Computed values

When MnCoPd3Pt3 (space group #25) is calculated with SevenNet-l3i5 (machine-learned potential) (remark: without LO-TO splitting), the highest optical phonon frequency at Γ is 225 cm⁻¹.

When Mo6C5 (space group #12) is calculated with SevenNet-0 (machine-learned potential) (remark: without LO-TO splitting), the highest optical phonon frequency at Γ is 616 cm⁻¹.

We ran GW (G0W0 from PBE) on ordered Sc0.5In0.5N (space group #166) (at p = 4 GPa) and found that its calculated min. direct gap is 3.235 eV.

We ran GGA-PBE on TaNb2W3C5 (space group #8) (-2% biaxial strain parallel to (010)) and found that its mean density of states in a window of roughly ±0.4 eV centred on EF is 0.386 states/eV per atom.

We ran r2SCAN meta-GGA on VSnS4 (space group P-3m1) and found that its magnetic moment is 0.17 Bohr magnetons per atom.

We ran r2SCAN meta-GGA on TiVO4 (space group #119) (remark: doubtful: it includes the strain energy of another functional's geometry) and found that its ΔEf is -2.96 eV/atom.

When FeCoC2O6 (space group #148) (-1.6% biaxial strain parallel to (0001)) is calculated with SevenNet-l3i5 (machine-learned potential), the average volume per atom is 9.8 Å3/atom.

We ran HSEsol on ordered Cd0.5Hg0.5S0.5Se0.5 (space group #160) and found that its calculated min. direct gap is 0.663 eV.

In the lab, GaTe (C2/m) shows a volume of 29.94 Å³/atom (diffraction). We ran r2SCAN meta-GGA on GaTe (space group #221) and found that its average volume per atom is 25.0 Å3/atom.

When InGaAlAs3 (space group #8) is calculated with GGA-PBEsol (remark: without LO-TO splitting), the highest optical phonon frequency at Γ is 347 cm⁻¹.

When Ge2Si (space group #156) (+4.5% biaxial strain parallel to (0001)) is calculated with SevenNet-l3i5 (machine-learned potential), the total energy per atom referenced to zero strain is 35.93 meV per atom and the half-trace of the in-plane stress tensor (compression negative) is 5.265 GPa.

We ran GGA-PBEsol on a two-dimensional (2D) nanosheet of ordered WTe1.5S0.5 (biaxially strained in plane by -1.5%) (remark: doubtful) and found that its ionisation energy is 5.10 eV.

We ran GGA-PBEsol on HfTi2V3N6 (space group #12) (under uniaxial strain of +2% in the [001] direction, other dimensions fixed) and found that its calculated band gap is 0.00 eV.

We ran GGA-PBE on CuAsF4 (space group Cmmm) (at 8 GPa) and found that its calculated band gap is 0.00 eV.

When hexagonal ZnIn2S4 (space group #186) (-3% [1-100] uniaxial strain) is calculated with r2SCAN+rVV10, the total energy per atom referenced to zero strain is 5.450 meV per atom and the σ_uniaxial (tensile > 0) is -2.505 GPa.

When K4PbP2 (space group #166) is calculated with GGA-PBEsol, the average volume per atom is 37.1 Å3/atom.